First-principles data

formula & symmetry & case & theory & remark & result & experiment \\
\hline
NaCl-type Al0.67Sc0.33N with 8.33% Mg and 8.33% Ti substitution on the cation sublattice & - & cell and ions relaxed to zero stress, single Al24Sc16Ti4Mg4N48 SQS cell & r²SCAN+rVV10 & not checked against measurements & a lattice parameter 4.250 Å & - \\
wurtzite Al0.67Sc0.33N containing 16.7 at.% lanthanum relative to total cations & - & (0001) film, +1% biaxial strain, one Al24Sc16La8N48 SQS & r²SCAN+rVV10 & not checked against measurements & a lattice parameter 3.451 Å; c-axis lattice parameter 5.099 Å & - \\
Sc-substituted AlN in the layered hexagonal phase, kept flat, with Sc at 27.1% cation-site occupancy & - & pinned to the wurtzite polymorph's (0001) surface mesh, biaxial in-plane strain of +1%, cation disorder from a single Al35Sc13N48 SQS & r²SCAN & not checked against measurements & a lattice parameter 3.264 Å; c-axis lattice parameter 4.438 Å & - \\
zinc blende Al0.75Sc0.25N with La on 12.5% of the cation sites & - & stress-free, one quasi-random Al30Sc12La6N48 cell & LDA & not checked against measurements & a lattice parameter 4.587 Å & - \\
wurtzite Al0.75Sc0.25N with Y on 8.33% of the cation sites & - & (0001) film at -3% biaxial strain, one quasi-random Al32Sc12Y4N48 cell & r²SCAN+rVV10 & not checked against measurements & a lattice parameter 3.185 Å; c-axis lattice parameter 5.194 Å & - \\
rock salt AlN with compensating vacancies on 2.08% of the cation sites and compensating vacancies on 2.08% of the N sites & - & no applied stress or strain, modeled with an Al47N47 cell & PBEsol & - & a lattice parameter 4.051 Å & - \\
polar orthorhombic (Pca21) Hf0.5Zr0.5O2 with Ba on 3.12% of the cation sites and compensating vacancies on 1.56% of the O sites & - & (001) film at -2% biaxial strain, one quasi-random Zr16Hf15BaO63 cell & r²SCAN & not checked against measurements & a lattice parameter 5.183 Å; lattice constant b 4.953 Å; c-axis lattice parameter 5.173 Å & - \\
wurtzite Al0.67Sc0.33N containing 8.33 at.% yttrium relative to total cations & - & (0001) film, -1% biaxial strain, one Al28Sc16Y4N48 SQS & LDA & not checked against measurements & a lattice parameter 3.277 Å; c-axis lattice parameter 5.006 Å & - \\
polar orthorhombic (Pca21) Hf0.5Zr0.5O2 with Pb on 3.12% of the cation sites and compensating vacancies on 1.56% of the O sites & - & stress-free, one quasi-random Zr16Hf15PbO63 cell & PBEsol & not checked against measurements & a lattice parameter 5.258 Å; lattice constant b 5.032 Å; c-axis lattice parameter 5.075 Å & - \\
ZrO2 (polar orthorhombic, No. 29) doped with Ta on 12.5% of cation sites and N on 6.25% of anion sites & - & cell and ions relaxed to zero stress, single Zr28Ta4O60N4 SQS cell & LDA & not checked against measurements & a lattice parameter 5.199 Å; lattice constant b 4.994 Å; c-axis lattice parameter 5.021 Å & - \\
wurtzite GaN containing 16.7 at.% ytterbium relative to total cations & - & cell and ions relaxed to zero stress, single Ga40Yb8N48 SQS cell & LDA & not checked against measurements & a lattice parameter 3.244 Å; c-axis lattice parameter 5.192 Å & - \\
wurtzite AlN with In on 33.3% of the cation sites & - & (0001) film at +2% biaxial strain, one quasi-random Al32In16N48 cell & r²SCAN+rVV10 & not checked against measurements & a lattice parameter 3.307 Å; c-axis lattice parameter 5.157 Å & - \\
Ge-doped polar orthorhombic (Pca2_1) ZrO2 with Ge on 6.25% of the cation sites and uncompensated vacancies on 1.56% of the O sites & - & cell and ions relaxed to zero stress, single Zr30Ge2O63 SQS cell & LDA & not checked against measurements & a lattice parameter 5.223 Å; lattice constant b 5.004 Å; c-axis lattice parameter 5.035 Å & - \\
InNiY & P-62m & - & r²SCAN & - & unit-cell parameter a 7.408 Å; c-axis lattice parameter 3.792 Å & a = 7.486, c = 3.784 Å (Fe2P type) \\
wurtzite AlN with 8.33% La on the cation sublattice, the La atoms filling neighboring basal planes in turn & - & no applied stress or strain, modeled with an Al44La4N48 cell & r²SCAN+rVV10 & not checked against measurements & a lattice parameter 3.170 Å; c-axis lattice parameter 5.103 Å & - \\
wurtzite ZnO containing 8.33 at.% beryllium relative to total cations & - & cell and ions relaxed to zero stress, single Zn44Be4O48 SQS cell & LDA & not checked against measurements & a lattice parameter 3.141 Å; c-axis lattice parameter 5.081 Å & - \\
gadolinium-doped HfO2 in the polar Pca2_1 phase, Gd on 6.25% of cation sites with compensating V_O on 1.56% of O sites & - & (001) film, -1% biaxial strain, one Hf30Gd2O63 SQS & PBEsol & not checked against measurements & a lattice parameter 5.194 Å; lattice constant b 4.986 Å; c-axis lattice parameter 5.109 Å & - \\
Ruddlesden-Popper Sr4Ti3O10 with 2 Al for Ti and 1 O vacancy in 2 formula units & - & lowest arrangement found, stress-free, space group Amm2, the ideal Ruddlesden-Popper cell's axes a ≤ b & LDA & not checked against measurements; its symmetry isn't settled & unit cell parameter a 3.802 Å; lattice parameter b 3.802 Å; c-axis lattice constant 27.756 Å; volume per f.u. 200.61 Å^3; ⟨B–X–B⟩ angle (B = octahedral cation, X = bridging anion) 172.3 deg & - \\
CsCl-type InPd & - & - & r²SCAN & - & unit-cell parameter a 3.2676 Å & a = 3.22 Å (CsCl type) \\
polar orthorhombic (Pca21) Hf0.5Zr0.5O2 with Ga on 6.25% of the cation sites, Sc on 6.25% of the cation sites and compensating vacancies on 3.12% of the O sites & - & stress-free, one quasi-random Hf14Zr14Ga2Sc2O62 cell & HSE06 & not checked against measurements; the polar phase is strongly distorted; a more distorted form of the stress-free polar phase is lower & a lattice parameter 5.255 Å; lattice constant b 5.043 Å; c-axis lattice parameter 5.072 Å & - \\
Y-substituted AlN in the layered hexagonal phase, kept flat, with Y at 16.7% cation-site occupancy & - & pinned to the wurtzite polymorph's (0001) surface mesh, biaxial in-plane strain of +3%, cation disorder from a single Al40Y8N48 SQS & PBEsol & not checked against measurements & a lattice parameter 3.327 Å; c-axis lattice parameter 4.464 Å & - \\
Re2C & P63/mmc & - & RPBE & - & unit-cell parameter a 2.8692 Å; c-axis lattice parameter 9.9275 Å & a = 2.842, c = 9.858 Å (powder XRD) \\
ZrO2 (Pca2₁) & - & film orientation (101), biaxial strain ε = -2% & LDA & not checked against measurements & a lattice parameter 5.215 Å; lattice constant b 4.916 Å; c-axis lattice parameter 5.022 Å & - \\
Al5Ba3 & P63/mmc & - & r²SCAN & - & unit-cell parameter a 6.038 Å; c-axis lattice parameter 14.862 Å & - \\